First-principles data

r2SCAN gives Co3Ge (space group P63/mmc) a bulk modulus of 188 GPa.
diffusion Monte Carlo on cohesion (with LDA's fixed nodes, against r2SCAN) gives arsenic pentafluoride (space group P63/mmc) a correction by diffusion Monte Carlo to the cohesive energy of 0.02 eV per atom.
r2SCAN predicts that Ga2Cu2O5 (space group P-1) has a density of 6.12 g/cm³, an energy above competing phases of 25 meV/atom and a cohesive energy of 4.55 eV/atom.
r2SCAN gives Fe2AsSe3 (space group Pm) a mass that the first step takes up as S of 3.8 %.
r2SCAN gives ordered Hf0.8Zr0.2C (space group I4/m) a shear modulus of 189 GPa and a Young's modulus of 451 GPa.
r2SCAN predicts that a (211)-oriented surface of CoFe4SiB2 (space group I4/mcm) has a surface energy of 2.35 J/m2.
r2SCAN+rVV10 predicts that the (10-11) surface of HgSb2S (space group R3m) has a surface energy of 0.32 J/m2.
HSE06 predicts that Zr2CuN3 (space group P63/mmc) has a calculated band gap of 2.36 eV.
r2SCAN+rVV10 predicts that TaIrRuSe6 (space group P1) has a formation energy of -0.57 eV/atom.
r2SCAN+rVV10 gives CrInZn2S5 (space group P3m1) a formation energy of -0.91 eV/atom.
r2SCAN+U+rVV10 gives PbTiO2 (space group I-4m2) a volume of 18.5 Å³/atom.
r2SCAN+U gives RuCrO4 (space group P2/c) a magnetic moment of 0.00 μB/atom.
optB88-vdW predicts that PbSn6GeS8 (space group R3) has a formation energy of -0.50 eV/atom.
r2SCAN predicts that PtCo2Ge (space group I-4m2) has a volume of 12.6 Å³/atom.
r2SCAN predicts that AlNi2Ti3 (space group Fd-3m) has a bulk modulus of 154 GPa.
r2SCAN predicts that Mo2SrO4 (space group P4/mbm) has a volume of 12.3 Å³/atom.
G0W0@r2SCAN predicts that TiTl2O5 (space group Pnma) (against: water) has a calculated band gap by G0W0 of 1.66 eV.
r2SCAN predicts that Nb3Ir (space group Pm-3n) has a volume of 17.1 Å³/atom. As measured, it has a volume of 16.92 Å³/atom (diffraction).
r2SCAN predicts that Lu2Fe3CoSi4 (space group P4/nmm) has a bulk modulus of 140 GPa.
r2SCAN predicts that a (201)-oriented surface of strontium peroxide (space group Immm) has a surface energy of 0.48 J/m2.
r2SCAN+U+rVV10 predicts that (H3O)Mn(HSO4)(O2)(SO4)·4H2O (space group P-1) has a largest atomic moment of 2.46 μB, a magnetisation of 0.00 T and a lead of parallel spins over the best other order of -68.6 meV per magnetic atom.
r2SCAN gives Al4Ga5Mn4Si2 (space group P-1) a volume of 14.1 Å³/atom.
r2SCAN gives HfK5O3N (space group P21/c) a magnetic moment of 0.00 μB/atom.
r2SCAN gives Y2In3N5 (space group Cmc21) a magnetic moment of 0.00 μB/atom.
r2SCAN+rVV10 predicts that Cu3CdAs4 (space group I-42m) has a formation energy of 0.24 eV/atom.
r2SCAN gives AlMgSr2N3 (space group P41) a magnetic moment of 0.00 μB/atom.
r2SCAN predicts that CuCoVTiCa (space group P-3m1) has a formation energy of -0.12 eV/atom.
r2SCAN+U predicts that FeVSiO5 (space group C2/c) has a density of 3.97 g/cm³ and an energy above competing phases of 18 meV/atom.
HSE06 predicts that rhombohedral BFO (space group R3c) has a volume of 12.6 Å³/atom. When it is measured, the volume is 12.46 Å³/atom (298 K, diffraction).
G0W0@HSE06 gives copper aluminate (space group I41/amd) a least direct gap within one spin by G0W0 from HSE06 of 4.64 eV, a splitting of the conduction edge between the spins by G0W0 from HSE06 of 0.00 eV, a band gap by G0W0 from HSE06 of 4.54 eV and a splitting of the valence edge between the spins by G0W0 from HSE06 of 0.00 eV.
r2SCAN+U gives neltnerite (Mn6CaSiO12) a shear modulus of 63 GPa and a Young's modulus of 169 GPa.
r2SCAN+U predicts that TiTaO4 (space group I41md) has a magnetic moment of 0.00 μB/atom.